First-principles data

At the r2SCAN level, PbAg2O2 [C2/c] ((010) in-plane biaxial strain of -1.2%) shows a V/N of 17.6 Å3/atom. As measured, unstrained PbAg2O2 (C2/c) has a volume of 17.34 Å³/atom (diffraction).

According to SevenNet-l3i5 (machine-learned potential), OsCs2O2F4 [C2/m] has a K0 of 16 GPa.

According to PBEsol, ordered Cs0.5Na0.5I [P4/nmm] has a V/N of 46.3 Å3/atom.

According to HSE06, BSiAsN4 [R3] (using the BSiPN4 cell parameters) has a theoretical VBM–CBM gap of 5.93 eV.

At the PBEsol level, chalcopyrite-type CuPN2 (-1.2% [001] uniaxial strain) shows a theoretical VBM–CBM gap of 1.71 eV.

According to SevenNet-l3i5 (machine-learned potential), zinc-blende Si0.5Ge0.5 (+1.5% [110] uniaxial strain) (remark: without LO-TO splitting) has a maximum zone-center phonon frequency (no LO-TO splitting) of 337 1/cm. In experiments on Si0.5Ge0.5 (diamond-type random alloy, Fd-3m), the highest zone-centre phonon is 490 cm⁻¹ (film, 300 K, Raman scattering).

According to HSE06, ZnLuAsO [R-3m] has a heat of formation of -1.89 eV/atom.

At the PBEsol level, AlRh2Mg [P4/mmm] (remark: without LO-TO splitting) shows a maximum zone-center phonon frequency (no LO-TO splitting) of 359 1/cm.

At the HSE06 level, CuNa2As [Cmcm] (-1% [001] uniaxial strain) (remark: without LO-TO splitting) shows a maximum zone-center phonon frequency (no LO-TO splitting) of 289 1/cm.

According to WC, LaAg3Ca2 [P4/mmm] (using the Ca2Mg3La cell parameters) has a N(E) within ~0.2 eV of EF of 0.829 states/eV per atom.

At the HSE06 level, RhNb2Ta3 [P4/mmm] shows a N(E) within ~0.2 eV of EF of 0.703 states/eV per atom.

At the r2SCAN level, Al2GaBP4 [R3m] shows a theoretical smallest direct gap of 1.218 eV.